DFT results

## ferroelectric orthorhombic hafnium(IV) oxide, ε_[001] = -3%, uniaxial
GGA-PBEsol results
volume: 10.7 Å³ per atom
expt.: unstrained HfO2 (P21/c): volume = 11.53 Å³/atom (diffraction)

## Mg2CdZnO4 (space group R3m)
r²SCAN+D4 results
mean electron mass: 0.30 electron masses

## CsRb2AsF6 (space group R3)
revTPSS results
remark: doubtful: it includes the strain energy of another functional's geometry
energy of formation: -2.49 eV per atom

## rhombohedral Ca-La compound Ca3La2 (space group R-3m, no. 166)
GGA-PBEsol results
lowest optical phonon at the zone centre (negative if imaginary): 35.20 cm⁻¹

## Ca2CdIBr5 (space group Cm)
r²SCAN+D3(BJ) results
hole mass (harmonic mean over directions): 0.798 m_e
highest zone-centre vibration of the computed cell: 237.4 cm⁻¹
energy of mixing from Ca2CdI6 and Ca2CdBr6 in the C2/m structure: -5.405 meV/atom

## rhombohedral NaNdSe2 (sodium neodymium selenide) (space group R-3m, no. 166)
HSE12 results
net moment: 0.75 μB per atom

## Cs3KTe2 (space group P-4m2)
GGA-PBEsol results
volume: 54.0 Å³ per atom

## VSiGe (space group P3212)
r²SCAN+rVV10 results
density of states within about 0.4 eV of the Fermi level: 0.462 states/eV per atom